Calculated properties

Measurements on unstrained Ba2ClP (R-3m) find a volume of 35.15 Å³/atom (diffraction). Calculations on Ba<sub>2</sub>ClP (R-3m) (+1.6% strain applied along the [11-20] axis) with PET-OMat-S (machine-learned potential) yield an average volume per atom of 36.6 A^3/atom.

Calculations on Mo<sub>2</sub>S<sub>8</sub>SnTi (C2/m) (+2.25% strain applied along the [100] axis) with PBEsol yield an average volume per atom of 19.8 A^3/atom.

When Se (P3221) is measured, the volume is 27.26 Å³/atom (diffraction). With LDA, we obtain for trigonal Se (P3<sub>2</sub>21) (remark: doubtful: it relaxed to a cell whose proportions differ from the given one's by over 8%) an average volume per atom of 22.9 A^3/atom.

Calculations on CdO<sub>6</sub>Rb<sub>2</sub>SSe (R-3m) with SevenNet-0 (machine-learned potential) yield an average volume per atom of 17.3 A^3/atom.

When AlLaO3 (R-3c) is measured, the volume is 10.85 Å³/atom (diffraction). Calculations on rhombohedral perovskite AlLaO<sub>3</sub> with r2SCAN yield an average volume per atom of 10.9 A^3/atom.

With PBE+D3(BJ), we obtain for Ga3AlN2As2 (P3m1) an average volume per atom of 16.6 A^3/atom.

With PET-MAD-S 1.6+D3(BJ) (machine-learned potential), we obtain for Cl<sub>2</sub>Li<sub>5</sub>N (R-3m) an average volume per atom of 13.1 A^3/atom.

With PBEsol, we obtain for Fe2Ni (I4/mmm) (at 1.5 GPa) an average volume per atom of 10.8 A^3/atom.

With LDA, we obtain for GeNiPdSi (Pmn2<sub>1</sub>) an average volume per atom of 13.6 A^3/atom.

Calculations on Ge2Ti2Te5 (P-3m1) with rev-vdW-DF2 yield an average volume per atom of 25.9 A^3/atom.

With r2SCAN+rVV10, we obtain for Ge<sub>2</sub>O<sub>6</sub>Ti (C222) an average volume per atom of 17.5 A^3/atom.

With LDA, we obtain for CrHfN<sub>4</sub>Ti<sub>2</sub> (P2/m) an average volume per atom of 9.4 A^3/atom.

Calculations on W2MoO9 (Cmmm) (-1% uniaxial strain along [010]) with PBE yield an average volume per atom of 15.3 A^3/atom.

Calculations on MoN<sub>3</sub>Nb<sub>2</sub> (P-62m) with PBE yield an average volume per atom of 10.5 A^3/atom.

With r2SCAN, we obtain for ordered In<sub>0.75</sub>Ga<sub>0.25</sub>N (P1) (ordered, space group Cm, 42% unlike pairs) an average volume per atom of 14.5 A^3/atom.

With PET-OMat-S (machine-learned potential), we obtain for La<sub>2</sub>MnO<sub>6</sub>Sn (Fm-3m) (10 GPa) an average volume per atom of 12.8 A^3/atom.